{"formula": "triclinic HfPtSe3Te", "sg": "#1", "xc": "r2SCAN+D3(BJ)", "cell volume per atom [Å^3/atom]": 25.3}
{"formula": "hexagonal Ba2TlPCl2", "sg": "#187", "xc": "PET-OMAD-S (machine-learned potential)", "cell volume per atom [Å^3/atom]": 33.7}
{"formula": "SrCo5P2", "sg": "Immm", "xc": "PBEsol", "cell volume per atom [Å^3/atom]": 12.7}
{"formula": "orthorhombic Ti12C3ON2", "sg": "#35", "xc": "HSE12s", "cell volume per atom [Å^3/atom]": 12.4}
{"formula": "tetragonal ordered BaPbHf0.5Zr1.5O6", "sg": "#115", "xc": "r2SCAN", "cell volume per atom [Å^3/atom]": 14.6}
{"formula": "monoclinic Te4O4SeS3", "sg": "#8", "xc": "r2SCAN+D3(BJ)", "cell volume per atom [Å^3/atom]": 19.2}
{"formula": "rock-salt NpAs", "xc": "r2SCAN", "cell volume per atom [Å^3/atom]": 25.4, "measured": "volume = 24.67 Å³/atom (diffraction)"}
{"formula": "monoclinic ZrTiN", "sg": "#12", "xc": "r2SCAN+rVV10", "cell volume per atom [Å^3/atom]": 14.3}
{"formula": "ZrI2Br", "sg": "Amm2", "xc": "r2SCAN+D3(BJ)", "cell volume per atom [Å^3/atom]": 36.7}
{"formula": "monoclinic ordered Cd0.75Zn0.25Te0.75Se0.25", "sg": "#8", "xc": "PBEsol", "cell volume per atom [Å^3/atom]": 30.7}
{"formula": "Mg6ZrSc7", "sg": "Amm2", "xc": "PET-MAD-S 1.6 (machine-learned potential)", "cell volume per atom [Å^3/atom]": 23.8}
{"formula": "orthorhombic Ti6CrMn3Ir2", "sg": "#38", "xc": "HSE06", "cell volume per atom [Å^3/atom]": 14.0}
{"formula": "Pb4SnSe4Te", "sg": "Cm", "xc": "PBEsol", "remark": "doubtful: it relaxed to a cell whose proportions differ from the given one's by over 8%", "cell volume per atom [Å^3/atom]": 28.9}
{"formula": "tetragonal CaLaSe2", "sg": "#141", "xc": "PBEsol", "cell volume per atom [Å^3/atom]": 26.3}
{"formula": "La4Al2O", "sg": "I4/mmm", "xc": "TM", "cell volume per atom [Å^3/atom]": 28.0}
{"formula": "orthorhombic MgPt2Al2", "sg": "#59", "xc": "r2SCAN", "cell volume per atom [Å^3/atom]": 16.6}
{"formula": "orthorhombic Ti3V2Mo", "sg": "#65", "xc": "r2SCAN", "remark": "not the ground state; doubtful", "cell volume per atom [Å^3/atom]": 15.4}
{"formula": "monoclinic Bi4S3O3", "sg": "#9", "xc": "MACE-MPA-0 (machine-learned potential)", "cell volume per atom [Å^3/atom]": 25.3}
{"formula": "Ag3Sn2Sb2", "sg": "P-1", "xc": "OFR2", "remark": "doubtful: the cells may differ in a second way, such as a distortion that only some of them made, so their differences needn't come from the stated change", "cell volume per atom [Å^3/atom]": 23.6}
{"formula": "Cu2HgSiSe2Te2", "sg": "Fmm2", "xc": "PBEsol", "cell volume per atom [Å^3/atom]": 24.7}
{"formula": "monoclinic ordered Al0.6In0.4As0.4Sb0.6", "sg": "#8", "xc": "PBEsol", "cell volume per atom [Å^3/atom]": 28.7}
{"formula": "tetragonal ordered Ta0.5Nb0.5Te4", "sg": "#89", "xc": "PET-OMAD-S (machine-learned potential)", "cell volume per atom [Å^3/atom]": 28.8}
{"formula": "tetragonal SrPd2InSn", "sg": "#129", "xc": "SevenNet-l3i5 (machine-learned potential)", "cell volume per atom [Å^3/atom]": 24.1}
{"formula": "tetragonal MgBeSi2As4", "sg": "#82", "xc": "PET-OMAD-S (machine-learned potential)", "cell volume per atom [Å^3/atom]": 21.1}
{"formula": "monoclinic Zn2Ag3", "sg": "#12", "xc": "PBEsol", "cell volume per atom [Å^3/atom]": 15.5}
{"formula": "tetragonal TaNb4Si3", "sg": "#140", "xc": "PET-OMat-S (machine-learned potential)", "cell volume per atom [Å^3/atom]": 16.2}
{"formula": "monoclinic Y2OBr2", "sg": "#12", "xc": "r2SCAN+D3(BJ)", "cell volume per atom [Å^3/atom]": 25.4}
{"formula": "monoclinic ScRh2Pt2In3", "sg": "#8", "xc": "HSE06", "cell volume per atom [Å^3/atom]": 16.9}
{"formula": "tetragonal CaSc4Zn5", "sg": "#123", "xc": "r2SCAN+D3(BJ)", "cell volume per atom [Å^3/atom]": 19.0}
{"formula": "monoclinic Ag4Cu", "sg": "#12", "xc": "r2SCAN", "cell volume per atom [Å^3/atom]": 16.1}
{"formula": "orthorhombic NbSn", "sg": "#63", "xc": "PET-OMat-S (machine-learned potential)", "cell volume per atom [Å^3/atom]": 21.0}
{"formula": "tetragonal In2CdGeSe4", "sg": "#121", "xc": "rMS-RPBEl", "cell volume per atom [Å^3/atom]": 28.4}